Experiment gives InS (Pnnm) a band gap of 1.9 eV (single crystal, 300 K, optical measurements). According to GW (G₀W₀@PBEsol), InS (P-6m2) has a calculated E_gap of 1.34 eV. When unstrained NiP2 (C2/c) is measured, the volume is 14.59 Å³/atom (diffraction). At the DFT-LDA level, monoclinic NiP2 (under biaxial strain of -1.6% in the (100) plane) shows a volume per atom of 13.6 A^3/atom. At the r2SCAN meta-GGA level, TaVO5 (I4mm) shows a calculated density of 4.352 g/cm³, a mean distance to the closest neighbouring atom of 1.800 Å, an a of 5.102 Å, a length of lattice vector c of 9.143 Å and a V-site bond length averaged over the 5 nearest neighbours of 1.793 Å. At the DFT (PBEsol) level, AlBN2 (P3m1) (under biaxial strain of -1.6% in the (0001) plane) shows an ε_⊥ (normal to the (0001) plane) of 0.562 %. At the PET-OMat-S (machine-learned potential) level, Mg14CuCoO16 (P4/mmm) (-3% biaxial strain in the (001) plane) shows a volume per atom of 9.3 A^3/atom. At the PBE+D3(BJ) level, InNbP2Cl2 (P2/m) (on the lattice of InNbP2Br2) (remark: doubtful) shows an electronic density of states near the Fermi level (within about 0.2 eV) of 0.467 states/eV per atom. At the PBE+D3(BJ) level, In3Ga4AlTe8 (P3m1) shows a calculated E_gap of 0.26 eV. Measurements on Ba0.5Sr0.5TiO3 (alloy, Pm-3m) find an optical gap of 3.2 eV (film, spin-coated at 8000 rpm on Si(100), annealed 850 C, reflectance Tauc plot). At the r2SCAN+rVV10 level, BaSrTi2O6 (Fm-3m) shows a calculated E_gap of 2.22 eV. At the DFT (PBEsol) level, InC (P63/mmc) shows an electronic density of states near the Fermi level (within about 0.2 eV) of 0.478 states/eV per atom and a Fermi-surface average of v_F of 6.338 10⁵ m/s. At the PET-OMAD-S+D3(BJ) (machine-learned potential) level, InGa3Se2S2 (P3m1) (at 4 GPa) shows a volume per atom of 20.9 A^3/atom. In experiments on LiNbO3 (R3c), the optical gap is 3.8 eV (single crystal, onset of fundamental absorption, approximate). According to WC, ilmenite-type LiNbO3 has a calculated E_gap of 3.92 eV. In the lab, HfO2 (PbCl2 type, Pnma) shows a bulk modulus of 340 GPa. According to MACE-MPA-0 (machine-learned potential), anatase HfO2 (I41/amd) has a B_0 of 165 GPa. At the PET-OMat-S (machine-learned potential) level, PbAl2S4 (Cccm) shows a volume per atom of 23.8 A^3/atom. At the GFN1-xTB (tight binding) level, SnGe3 (P-4m2) (Pmm2-ordered) shows a volume per atom of 26.1 A^3/atom. At the MACE-MPA-0+D3(BJ) (machine-learned potential) level, Ba2SrTi3O9 (P3m1) shows a min. optical phonon freq. at Γ (imag. as negative) of 100.7 cm^-1. At the MACE-MPA-0 (machine-learned potential) level, NaLiBi2O6 (R3) shows a G_VRH of 49.55 GPa, a polycrystalline Young's modulus (Hill) of 125.0 GPa, a single-crystal elastic constant C11 of 149.1 GPa, a single-crystal elastic constant C12 of 53.05 GPa, a single-crystal elastic constant C13 of 58.70 GPa and a single-crystal elastic constant C33 of 146.2 GPa.